Calculated properties

SbOF (antimony(III) oxyfluoride) (P4/nmm) | GGA-PBE | mean atomic volume: 14.3 Å^3/atom; vs experimental value: SbOF (Pnma): volume 16.62 Å³/atom (diffraction)
CrPbSiO5 (P-1) | r2SCAN+U | mean atomic volume: 11.8 Å^3/atom
CsAgZnF5 (C2/c) | r²SCAN | magnetic moment per atom: 0.00 μ_B/atom
SnNa2S3 (C2/m) | GGA-PBEsol | mean atomic volume: 21.1 Å^3/atom